Simulation summary

indium oxide [P63/mmc] was studied in SevenNet-l3i5 (machine-learned potential), where its cell volume per atom equals 14.0 Å^3/atom. Measurements on In2O3 (R-3c) find a volume of 12.61 Å³/atom (diffraction).
titanium tritelluride [P21/m] was studied in r2SCAN+D3(BJ), where its cell volume per atom equals 27.1 Å^3/atom.
Within HSE06, AgAuCdSiS4 [I-4] is found to have a cell volume per atom of 22.2 Å^3/atom.
Within TM, PtSi4C4Sn [P3m1] (+0.5% biaxial strain in the (11-20) plane) is found to have a cell volume per atom of 12.6 Å^3/atom.
Within r2SCAN+SOC, TaMoN2 [P321] is found to have a cell volume per atom of 11.1 Å^3/atom.
Within Stillinger-Weber (force field), CdHg4Zn3Te8 [R3m] is found to have a cell volume per atom of 31.6 Å^3/atom.
Al4NP3 [Amm2] was studied in MACE-MPA-0 (machine-learned potential), where its cell volume per atom equals 17.8 Å^3/atom.
Within PET-OMat-S+D3(BJ) (machine-learned potential), Cs2O8IBr [I-4m2] (+1% (001) biaxial strain) is found to have a cell volume per atom of 21.9 Å^3/atom.
LuYO3 [P21/m] was studied in MACE-MPA-0 (machine-learned potential), where its cell volume per atom equals 16.6 Å^3/atom.
Ag4BC [P4/mmm] was studied in OFR2, where its cell volume per atom equals 14.4 Å^3/atom.
Within SOGGA, Ba2AgCu2 [R-3m] is found to have a cell volume per atom of 31.7 Å^3/atom.
Within r2SCAN, Ti2Ru3Al [Cmmm] is found to have a cell volume per atom of 14.0 Å^3/atom.
Within PBEsol, HfRuFeGe [F-43m] is found to have a cell volume per atom of 14.0 Å^3/atom.
MgYAu2 [P4/mmm] was studied in HSEsol, where its cell volume per atom equals 20.0 Å^3/atom.
ordered Cd0.25Hg0.75Te [I-42m] (at 2 GPa) was studied in CHGNet 0.3.0 (machine-learned potential), where its cell volume per atom equals 34.9 Å^3/atom.
Within r2SCAN+rVV10, NaMoTl2F6 [Fm-3m] (+2% (111) biaxial strain) is found to have a cell volume per atom of 15.8 Å^3/atom. Experiment gives unstrained NaMoTl2F6 (Fm-3m) a volume of 16.17 Å³/atom (diffraction).
Within r2SCAN+rVV10, FeSi2 [I4/mcm] (remark: not the ground state) is found to have a cell volume per atom of 12.1 Å^3/atom. Measurements on FeSi2 (P4/mmm) find a volume of 12.88 Å³/atom (diffraction).
Within EAM (force field), Ni7Cu [Fm-3m] is found to have a cell volume per atom of 11.0 Å^3/atom.
Ti3NbCN3 [R3m] was studied in PBEsol, where its cell volume per atom equals 9.8 Å^3/atom.
Within AM05, Zr2N2Se [P-3m1] is found to have a cell volume per atom of 15.0 Å^3/atom.
1T-vanadium diselenide was studied in HSE06+D3(BJ), where its cell volume per atom equals 19.0 Å^3/atom.
Within HSE06, BaSbO3 [R-3] (-1.5% (11-20) biaxial strain) is found to have a cell volume per atom of 14.9 Å^3/atom.
Within MS2, LiLaRhSb [F-43m] is found to have a cell volume per atom of 19.6 Å^3/atom.
BeZn4S5 [I-4m2] (-1.2% (001) biaxial strain) was studied in PET-OMAD-S+D3(BJ) (machine-learned potential), where its cell volume per atom equals 17.5 Å^3/atom.